1. hexagonal Sc5GaN6 (P-62m, hexagonal): HSE03 computed band gap 1.70 eV
2. (1 1 0) tetragonal YScN2 surface (P4/mmm, tetragonal), 9.5 Å slab: HSE03 computed band gap 0.93 eV
3. HgZnS2 (R3m), (11-20) surface, 7.9 Å film: HSE06@PBE computed band gap 2.38 eV
4. Ti4N4SO (Cm): HSE03 computed band gap 2.55 eV
5. monoclinic WMoS3Se (Pm, monoclinic): HSE06@PBE computed band gap 1.33 eV
6. (10-10) hexagonal CdZn2Se3 surface (P6_3mc, hexagonal), 3.5 Å slab: PBE computed band gap 2.16 eV
7. germanium dioxide, slab cut parallel to the (101) plane, ≈7 Å thick, O → S substitution at the outermost O sites: LDA computed band gap 1.04 eV
8. rocksalt lead sulfide: GW (G₀W₀@PBEsol) computed band gap 0.76 eV [measured: band gap = 0.41 eV (bulk)]
9. rh-indium oxide: HSE06@PBE computed band gap 2.66 eV [measured: optical gap = 3.08 eV (rhombohedral (corundum-type), from the matched diffraction card and hexagonal indexing, powder, UV-visible absorption)]
10. monoclinic HfZrSe2Te2 (P2/m, monoclinic), free-standing 2D crystal, 1 monolayer: PBEsol computed band gap 0.00 eV
11. (1 0 0) orthorhombic TiNiSi2 surface (Pmmn, orthorhombic), 7.7 Å slab: LDA computed band gap 0.00 eV
12. AlVC2 (P63mc): HSE06 computed band gap 1.21 eV
13. monoclinic BiSb3Se2Te4 (Cm, monoclinic), free-standing 2D crystal, 2 ML: PBE+D3 computed band gap 0.40 eV
14. monoclinic Ba4Ge2Se4TeS3 (Pm, monoclinic): HSE06@PBE computed band gap 2.36 eV
15. (11-20) WC-type molybdenum phosphide surface, 9.6 Å slab: PBE computed band gap 0.00 eV [measured: bulk MoP (P-6m2): band gap = 0 eV (a metal, no gap)]
16. cubic BaCaZrHfO6 (F-43m, cubic): GW (G₀W₀@PBE) computed band gap 5.02 eV
17. (11-20) trigonal GaAlN2 surface (P3m1, trigonal), 6.3 Å slab: LDA computed band gap 2.26 eV
18. monoclinic Fe2GaAs (P2_1, monoclinic): LDA computed band gap 0.00 eV
19. alumina, slab cut parallel to the (100) plane, ≈12 Å thick, Al → Ga substitution at the outermost Al sites: GLLB-SC computed band gap 6.82 eV
20. Ga2AlN3 (P3m1): HSE06 computed band gap 3.41 eV [measured: Ga2AlN3 (alloy, P63mc): band gap = 4.09 eV (film, photoluminescence peak)]
21. tetragonal YNi2P2 (I4/mmm, tetragonal): PBE computed band gap 0.00 eV
22. 4H(b)-tantalum diselenide, free-standing 2D crystal, 1 monolayer: PBE+D3(BJ) computed band gap 0.00 eV [measured: bulk TaSe2 (2H, P63/mmc): band gap = 0 eV (a metal, no gap)]
23. (11-20) trigonal MgCd3Se2Te2 surface (P3m1, trigonal), 6.8 Å slab: PBE computed band gap 1.80 eV
24. Al2PAs (P-4m2), (100) surface, 17.9 Å film: PBE+D3 computed band gap 1.00 eV
25. orthorhombic indium(I) iodide (Cmcm, orthorhombic): PBEsol computed band gap 0.81 eV
26. tetragonal potassium bifluoride: PBE0@PBE computed band gap 10.25 eV
27. TiO2 (Pnma), (001) surface, 13.5 Å film: PBEsol+U computed band gap 3.05 eV [measured: bulk TiO2 (phase not stated): band gap = 3.0 eV (bulk)]
28. (0 0 1) alpha-cristobalite silica surface (P4_12_12, tetragonal), 8.8 Å slab: HSE06@PBE computed band gap 5.56 eV [measured: bulk SiO2 (phase not stated): band gap = 9.0 eV (300 K)]
29. (11-20) wurtzite cadmium sulfide surface (P6_3mc, hexagonal), 6.2 Å slab: HSE06@PBE computed band gap 2.97 eV [measured: bulk CdS (wurtzite, P63mc): band gap = 2.45 eV (direct)]
30. trigonal AlIn5N6 (P31m, trigonal): HSE06@PBE computed band gap 1.08 eV
31. (1 1 0) cubic mercury telluride surface (F-43m, cubic), 13.8 Å slab: HSEsol computed band gap 0.82 eV [measured: bulk HgTe (F-43m): band gap = 0 eV (a semimetal, at an unstated temperature)]
32. (1 1 0) L10 NiFe surface, 8.7 Å slab: PBE computed band gap 0.00 eV